DFT results

## GeInGaS₄ (No. 119)
PBE results
formation energy from the elements: -0.3 eV/atom

## Fe₄CoNi₂ (No. 166)
WC results
remark: doubtful: it includes the strain energy of another functional's geometry
formation energy from the elements: 0.0 eV/atom

## K₂LiMnF₆ (No. 225)
PBE results
remark: doubtful: it includes the strain energy of another functional's geometry
formation energy from the elements: -2.9 eV/atom

## cinnabar-type CdTe
PBEsol results
formation energy from the elements: -0.3 eV/atom
measured: CdTe (F-43m): formation enthalpy = -101 kJ/mol (at 298 K, by metal solution calorimetry)

## W3Mo (Cmmm)
r²SCAN results
formation energy from the elements: 0.0 eV/atom

## Sc2ZnAl (P4/mmm)
PBE results
remark: doubtful: it includes the strain energy of another functional's geometry
formation energy from the elements: -0.4 eV/atom

## Nb2FeNiS2 (Pm)
PBEsol results
remark: doubtful: it includes the strain energy of another functional's geometry
formation energy from the elements: -0.5 eV/atom

## HfNbO₄ (No. 166)
SevenNet-0 (machine-learned potential) results
formation energy from the elements: -2.9 eV/atom

## In6PAs5 (Cm)
MACE-MPA-0 (machine-learned potential) results
formation energy from the elements: -0.2 eV/atom

## KCeIrO₄ (No. 107)
r²SCAN results
remark: doubtful: it includes the strain energy of another functional's geometry
formation energy from the elements: -2.1 eV/atom

## SnGe3S4 (Cmmm)
SevenNet-0 (machine-learned potential) results
formation energy from the elements: -0.2 eV/atom

## NbTaN₂ (No. 164)
PBE results
remark: doubtful: it includes the strain energy of another functional's geometry
formation energy from the elements: -1.0 eV/atom